PBr5 (Pbcm): theory against experiment

### Volume
| source | value | notes |
|---|---|---|
| experiment | 32.83 Å³/atom | diffraction |
| HSE06+D3 | 32.18 Å³/atom | calculated |
| MACE-MPA-0 (machine-learned potential) | 40.71 Å³/atom | calculated |
| r2SCAN+rVV10 | 32.62 Å³/atom | calculated |
| PBEsol | 36.27 Å³/atom | calculated |

### Highest zone-center phonon (calculated without LO-TO splitting)
| source | value | notes |
|---|---|---|
| experiment | 474 cm⁻¹ | Raman spectroscopy |
| r2SCAN+rVV10 | 467 cm⁻¹ | calculated |

### Density
| source | value | notes |
|---|---|---|
| experiment | 3.61 g/cm³ | - |
| PBEsol | 3.285 g/cm³ | calculated |
| r2SCAN+rVV10 | 3.65 g/cm³ | calculated |
| HSE06+D3 | 3.7 g/cm³ | calculated |